Simulation summary

GGA-PBEsol gives MgPt₂ZnSn₂ (space group P4̄m2) (wavelength: 633, thickness: 10) a chroma of 32, a solar absorptivity of a planar surface of 26 %, a T_vis (10 nm film) of 59 % and a spectral width of the hyperbolic region of 0.00 eV. r²SCAN predicts that Sr₂GeSiC₆ (space group P6̄m2) has a cell volume per atom of 15 Å³ per atom. r²SCAN gives Li₂Cd₃ (space group P4/mbm) a mass per unit volume of 6.06 g/cm³, an E_compound − E_competing phases of 66 meV per atom, a crystal binding energy relative to isolated atoms of 1.45 eV per atom and a N(EF) of 0.26 per eV per atom. r2SCAN, from the optical spectrum predicts that CsAgCl₃ (space group I4/mmm) has a Drude plasma frequency of 2.17 eV. r²SCAN predicts that Cs₂MoO₄ (space group Fddd) has a cell volume per atom of 25 Å³ per atom. As measured, Cs2MoO4 (Pnma) has a volume of 23.15 Å³/atom (diffraction). r²SCAN gives SnSb₂Te (space group R3m) a net magnetic moment μ of 0.0 μB/atom. r2SCAN+rVV10 gives AgAsS₂ (space group C2/c) a formation energy of -0.1 eV per atom. r2SCAN+rVV10 predicts that CsRe₂P₂ (space group I4/mmm) (remark: the magnetic order is undecided) has a net magnetic moment μ of 0.1 μB/atom.